Calculated properties

trigonal yttrium scandium gallium nitride YScGaN3 (P3m1) by GGA-PBEsol => compression modulus 195 GPa
tetragonal indium gold aluminum antimonide In2AuAlSb4 (P-4m2) by MACE-MPA-0 (machine-learned potential) => elastic stiffness coefficient c44 18.12 GPa, ν (Hill average) 0.361, polycrystalline longitudinal elastic wave velocity vl 3.256 km s⁻¹, vt (polycrystal) 1.519 km s⁻¹, elastic Debye temperature θD 159.0 K
Au3InBi4 (P-3m1) by LAK => theoretical band-gap energy 0.00 eV
rhombohedral Al4C2Ge (R3m) by r2SCAN+rVV10 => density of states within about 0.2 eV of the Fermi energy 0.229 states/eV per atom
zinc-blende SiGe (F-43m) by GFN1-xTB (tight binding) => GH 39.16 GPa, aggregate Young's modulus Y (VRH) 100.3 GPa, total energy with respect to the Imm2 structure 12.74 meV atom⁻¹, ν (Hill average) 0.281, Vickers hardness (empirical model) 5.913 GPa
beta-LiPb (Pm-3m) by PET-OMat-S (machine-learned potential) => polycrystalline longitudinal elastic wave velocity vl 2.728 km s⁻¹, vt (polycrystal) 1.545 km s⁻¹, elastic Debye temperature θD 180.7 K
monoclinic zinc tin oxide ZnSnO2 (Pm), (001)-plane biaxial strain: +1.5% by GGA-PBE => volume 15.9 Å3/atom
Li2SrSnS4 (I-42m), +2.4% uniaxial strain along [100], other dimensions held by CHGNet 0.3.0 (machine-learned potential) => E_strain 2.023 meV atom⁻¹, uniaxial tensile stress (negative in compression) 1.131 GPa
W2S3Se, two-dimensional structure, fixed Re2S3Se cell by GGA-PBEsol (remark: doubtful) => CBM depth below vacuum 3.97 eV
trigonal indium gallium nitride InGaN2 (P3m1), P3m1 chemical order, 12% hetero-pairs by GFN1-xTB (tight binding) => energy relative to the P3m1 ordering with 25% unlike pairs 16.76 meV atom⁻¹
trigonal HfSTe (P3m1) by r2SCAN+rVV10 => density of states within about 0.2 eV of the Fermi energy 0.259 states/eV per atom
wurtzite beryllium sulfide, P = 20 GPa by GGA-PBEsol => volume 12.2 Å3/atom
AlBN2 (P3m1) by GGA-PBEsol => theoretical band-gap energy 0.00 eV
rhombohedral scandium aluminum nitride ScAlN2 (R-3m) by GGA-PBE => lowest optical phonon frequency at Γ (imaginary shown as negative) 205.3 cm^-1, mean high-frequency relative permittivity 8.036, directionally averaged long-wavelength refractive index 2.835, extraordinary minus ordinary refractive index -0.024
rhombohedral manganese tin nitride Mn3SnN (R-3m), P = 16 GPa by DFT-LDA => net spin moment 0.00 Bohr magnetons per atom; vs lab value: Mn3SnN (perovskite, Pm-3m) at ambient pressure: saturation moment per atom = 0.396 μB (ferromagnetic, per Mn atom)
trigonal Mn-Co-Ni compound MnCoNi (P3m1), +3% biaxial strain in (0001), no Poisson relaxation by WC (remark: doubtful) => net spin moment 0.41 Bohr magnetons per atom
trigonal titanium dioxide (TiO2) (P3_121), uniaxially strained by +0.5% along [11-20] by PET-MAD-S 1.6+D3(BJ) (machine-learned potential) => volume 19.6 Å3/atom; vs lab value: unstrained TiO2 (P42/mnm): volume = 10.41 Å³/atom (diffraction)
orthorhombic nickel monoboride (NiB) (Cmcm), uniaxially strained by -0.75% along [001] by DFT-LDA => theoretical band-gap energy 0.00 eV; vs lab value: unstrained NiB (Cmcm): band gap = 0 eV (metallic, no gap)
orthorhombic gallium aluminum nitride Ga2AlN3 (Imm2) by LAK => conduction-band effective mass 0.25 m₀
monoclinic yttrium scandium gallium nitride Y2ScGaN4 (P2/m) by GGA-PBEsol => volume 12.4 Å3/atom
monoclinic B6N5P (Cm) by r²SCAN => heat of formation -0.80 eV/atom
trigonal copper indium gallium oxide Cu2InGaO4 (P-3m1), P = 12 GPa by PW91 => theoretical band-gap energy 0.72 eV
tetragonal titanium tungsten oxide TiWO5 (I4mm), fixed SnWO5 cell by r²SCAN (remark: doubtful) => conduction-band effective mass 0.44 m₀
orthorhombic lithium metasilicate (Li2SiO3) (Cmc2_1) by rigid-ion Morse (force field) => GH 40.41 GPa, aggregate Young's modulus Y (VRH) 104.8 GPa